Simulation summary

Calculations on Br2Cl3F3 (Cm) (+0.75% biaxial strain in the (001) plane) with PET-MAD-S 1.6+D3(BJ) (machine-learned potential) yield a volume of 22.6 Å³ per atom. Calculations on W3MoSe8 (Imm2) with PET-MAD-S 1.6+D3(BJ) (machine-learned potential) yield a volume of 20.8 Å³ per atom. Calculations on tetraiodosilane (P-43m) with DFT (LDA) yield a volume of 40.5 Å³ per atom. In the lab, SiI4 (Pa-3) shows a volume of 42.98 Å³/atom (diffraction). With PET-OMat-S (machine-learned potential), we obtain for WFeZn2 (P4/mmm) a volume of 14.1 Å³ per atom. With SevenNet-l3i5 (machine-learned potential), we obtain for NbZrSi2O8 (I-4m2) a volume of 11.1 Å³ per atom. Calculations on strontium dihydride (Fm-3m) with MACE-MPA-0 (machine-learned potential) yield a volume of 16.8 Å³ per atom. Measurements on SrH2 (Pnma) find a volume of 14.93 Å³/atom (293 K, diffraction). With MACE-MPA-0 (machine-learned potential), we obtain for MgMnGe2N4 (Cm) (remark: not the ground state) a volume of 13.5 Å³ per atom. Calculations on γ-indium(II) selenide (-2% uniaxial strain along [0001]) with PBE+D3(BJ) yield a volume of 28.9 Å³ per atom. With MACE-MPA-0 (machine-learned potential), we obtain for TiGeSi2O8 (Imm2) a volume of 9.1 Å³ per atom. Calculations on PbGe (F-43m) (-0.8% uniaxial strain along [111]) with r²SCAN+rVV10 yield a volume of 31.6 Å³ per atom. Calculations on 4H-germanium with Tersoff (force field) yield a volume of 22.6 Å³ per atom. Measurements on Ge (Fd-3m) find a volume of 22.64 Å³/atom (298 K, diffraction). With DFT-PBEsol, we obtain for fluorite-type strontium dichloride (-1% biaxial strain in the (001) plane) a volume of 27.1 Å³ per atom. Experiment gives unstrained SrCl2 (Fm-3m) a volume of 28.30 Å³/atom (diffraction). With SevenNet-0 (machine-learned potential), we obtain for ordered Ba0.5Sr0.5Hf0.5Zr0.5O3 (P4/nmm) a volume of 14.8 Å³ per atom. Calculations on ordered MoS1.75Se0.25 (Cm) (+0.5% uniaxial strain along [010]) with PBE+D3(BJ) yield a volume of 17.6 Å³ per atom. Calculations on Ni2InSb (P4/mmm) with PET-OMat-S (machine-learned potential) yield a volume of 16.3 Å³ per atom. Calculations on rocksalt sodium fluoride (Fm-3m) with PW91 yield a volume of 13.0 Å³ per atom. Experiment gives it a volume of 12.49 Å³/atom (341 K, diffraction). With DFT-PBE, we obtain for anatase-type ZrO2 (I41/amd) a volume of 14.6 Å³ per atom. Measurements on ZrO2 (P21/c) find a volume of 11.88 Å³/atom (diffraction). Calculations on SnSi2Ge3 (Imm2) (+2.4% biaxial strain in the (001) plane) with DFT-PBE yield a volume of 25.1 Å³ per atom. With DFT-PBE, we obtain for PdNi5 (P-6m2) a volume of 11.8 Å³ per atom. With PET-OMat-S (machine-learned potential), we obtain for TiTaSiGe (Pmmm) (-2% biaxial strain in the (001) plane) a volume of 15.6 Å³ per atom. Calculations on PbNbO3 (I4/m) with DFT-PBEsol yield a volume of 15.3 Å³ per atom. Calculations on ordered Ga2S1.5Se1.5 (P2/m) with r²SCAN+D3(BJ) yield a volume of 20.7 Å³ per atom. With DFT-PBE, we obtain for PNbSe4 (Cmmm) a volume of 23.6 Å³ per atom. Calculations on rutile VO2 (P42/mnm) (+1.6% biaxial strain in the (100) plane) with DFT-PBEsol yield a volume of 9.8 Å³ per atom. In experiments on unstrained VO2 (P42/mnm), the volume is 9.77 Å³/atom (diffraction). Calculations on ordered Ga0.75Al0.25N (C2/m) with DFT-PBE yield a volume of 9.4 Å³ per atom. Calculations on InGaSe2 (P3m1) (+3% uniaxial strain along [11-20]) with PBEsol+D3(BJ) yield a volume of 25.6 Å³ per atom. Calculations on InAlAsSb (Pmm2) with PBE+D4 yield a volume of 28.5 Å³ per atom. With DFT-PBE, we obtain for ordered CsSnCl1.5Br1.5 (P-4m2) a volume of 38.4 Å³ per atom. Calculations on MoReTe4 (Cm) with DFT (LDA) yield a volume of 24.8 Å³ per atom. With DFT-PBEsol, we obtain for HMnSe2 (Cmcm) a volume of 17.1 Å³ per atom. Calculations on Ru3Ag (Cmmm) with MACE-MPA-0 (machine-learned potential) yield a volume of 14.6 Å³ per atom. With optB88-vdW, we obtain for Sr2BiTaO6 (R-3) (+3% biaxial strain in the (0001) plane) a volume of 15.6 Å³ per atom.